cubic B6GaNi20Zn2 (No. 225)
functional: DFT-PBE
a-axis length: 10.49 angstrom

monoclinic HfMoO5 (No. 6), uniaxial [100] strain of +3%, laterally clamped
functional: PBE0@PBE
theoretical minimum direct band gap: 3.748 eV

trigonal GaN2Sc (No. 156), using the ScInN2 cell parameters
functional: DFT-HSE06
theoretical minimum direct band gap: 2.468 eV

tetragonal Fe3Ni3Pt2 (No. 99)
functional: EAM (force field)
modulus of rigidity (Hill average): 48.85 GPa
Hill Young's modulus E_H: 134.6 GPa
C11: 217.9 GPa
C12: 163.7 GPa
C13: 174.5 GPa
C33: 194.9 GPa

monoclinic MnPb4S2Te3 (No. 12), +2% equibiaxial strain in (001)
functional: DFT-PBEsol
theoretical E_gap: 0.2 eV

NbWV2O8 (P2/m), -1% uniaxial strain along [100]
functional: PET-OMat-S (machine-learned potential)
remark: doubtful: it relaxed to a cell whose proportions differ from the given one's by over 8%
strain energy: 0.465 meV atom⁻¹
uniaxial tensile stress (negative in compression): -1.281 GPa

rhombohedral La2O6PbTi (No. 148)
functional: DFT-PBEsol
a-axis length: 6.060 angstrom
c-axis lattice parameter: 13.90 angstrom
calculated density: 7.089 g/cm^3
avg. NN distance r_NN: 2.099 angstrom

hexagonal Mo3S8Sn (No. 187), -0.5% equibiaxial strain in (0001)
functional: r2SCAN+D3(BJ)
strain energy: 0.913 meV atom⁻¹
mean in-plane stress σ_∥ (positive = tensile): -1.390 GPa

hexagonal CSi (No. 194)
functional: DFT-PBE
mean atomic volume: 9 Å³/atom
experimental value: CSi (R3m): volume = 10.33 Å³/atom (diffraction)

orthorhombic AgCuInRu (No. 47)
functional: vdW-DF-cx
mean atomic volume: 16 Å³/atom

tetragonal N2ScY (No. 123)
functional: DFT-PBEsol
modulus of rigidity (Hill average): 141.3 GPa
Hill Young's modulus E_H: 338.3 GPa
C11: 372.6 GPa
C12: 93.94 GPa
C13: 90.67 GPa
C33: 380.0 GPa

rhombohedral BeMgS4Zn2 (No. 160), uniaxial strain ∥ [1-100]: -1.2%
functional: DFT-PBEsol
hole effective mass (harmonic mean over directions): 0.518 m₀

S2Se4V3, sheet
functional: DFT (LDA)
magnetic moment: 0.1 μB/atom

rhombohedral Cl3Li2 (No. 167)
functional: DFT (LDA)
heat of formation: -1.5 eV per atom

orthorhombic AlAsGaSb (No. 25), uniaxial strain ∥ [100]: +1%
functional: DFT-PBE
distance from Al to its farthest first-shell neighbor: 2.655 angstrom
average transverse strain: -0.237 %

tetragonal AlSi3Ti4 (No. 139)
functional: DFT-PBEsol
electronic density of states near the Fermi level (within about 0.2 eV): 0.559 states/eV per atom

scheelite-type GeO4Zr, -1.2% equibiaxial strain in (110)
functional: DFT-PBEsol
c-axis lattice parameter: 10.41 angstrom
calculated density: 6.138 g/cm^3
avg. NN distance r_NN: 1.835 angstrom
min. O–1NN distance: 1.775 angstrom
distance from O to its farthest first-shell neighbor: 1.781 angstrom
strain along the (110) plane normal: 1.129 %
experimental value: unstrained GeO4Zr (scheelite, I41/a): a = 4.871, c = 10.57 Å

TaWS2Se2 (P3m1), +1.5% biaxial strain in the (0001) plane
functional: r2SCAN+rVV10
remark: doubtful: the average over energy may be far from the value at the Fermi level itself, and can even change the other way
electronic density of states near the Fermi level (within about 0.2 eV): 0.427 states/eV per atom

monoclinic HNaO, +2.25% equibiaxial strain in (010)
functional: DFT-r2SCAN
theoretical E_gap: 3.5 eV

orthorhombic O4TiV (No. 65)
functional: SevenNet-l3i5 (machine-learned potential)
mean atomic volume: 11 Å³/atom

tetragonal AlAs4GaIn2 (No. 111)
functional: AM05
mean atomic volume: 26 Å³/atom

tetragonal BaP2Sn2 (No. 139), using the BaZn2P2 cell parameters
functional: DFT-PBEsol
electronic density of states near the Fermi level (within about 0.2 eV): 0.354 states/eV per atom

cubic Cd3Te4Zn (No. 215)
functional: WC
bulk modulus: 45 GPa

trigonal Mo5S4Se6 (No. 164)
functional: DFT-PBEsol
electronic density of states near the Fermi level (within about 0.4 eV): 0.431 states/eV per atom